Simulation summary

Q: What does LAK give for Li2 O2 Pd1 (No. 71) (uniaxial [010] strain of -1.5%)?
A: The computed band gap is 1.66 eV.

Q: What does DFT-PBEsol give for rosiaite-type lead metaantimonate?
A: The computed band gap is 1.90 eV.
In experiments on it, the band gap is 3.54 eV (powder, UV-vis diffuse reflectance).

Q: What does HSE06@PBE give for zinc-blende BP (F-43m) (+0.75% uniaxial strain along [111])?
A: The computed band gap is 1.95 eV.
As measured, unstrained BP (F-43m) has a band gap of 2.1 eV.

Q: What does HSE06@PBE give for trimagnesium diphosphide (Mg3P2) (No. 164)?
A: The computed band gap is 1.87 eV.
Experimentally, Mg3P2 (Ia-3) has a band gap of 1.6 eV (approximate value).

Task: estimate the GW (G0W0@PBE) result for wurtzite ZnO (P63mc) (+2% uniaxial strain along [0001], other dimensions held).
Answer: computed band gap 1.73 eV
In the lab, unstrained ZnO (wurtzite, P63mc) shows a band gap of 3.2 eV.

Q: What does SCAN give for cubic mercury difluoride?
A: The computed band gap is 1.31 eV.

Task: estimate the DFT-PBEsol result for β-cristobalite silicon(IV) oxide (No. 122) (+3% equibiaxial strain in (001)).
Answer: computed band gap 5.70 eV
Measurements on unstrained SiO2 (phase not stated) find a band gap of 9.0 eV (300 K).

Task: estimate the rev-vdW-DF2 result for C1 Pb1 Sc3 (No. 221).
Answer: computed band gap 0.00 eV

Task: estimate the DFT-PBEsol result for NiAl2 (P-3m1).
Answer: computed band gap 0.00 eV

Task: estimate the DFT-PBEsol result for F3 Li1 Pb1 (No. 221).
Answer: computed band gap 3.76 eV

Task: estimate the GW (G0W0@LDA) result for cubic diamond (carbon) (at p = 4 GPa).
Answer: computed band gap 5.65 eV
When C (diamond, Fd-3m) at ambient pressure is measured, the band gap is 5.5 eV (300 K).

Q: What does GW (G0W0@LDA) give for B1 lithium chloride ((001)-plane biaxial strain: +3.6%, cell clamped out of plane)?
A: The computed band gap is 8.77 eV.
Measurements on unstrained LiCl (NaCl structure, Fm-3m) find a band gap of 9.4 eV.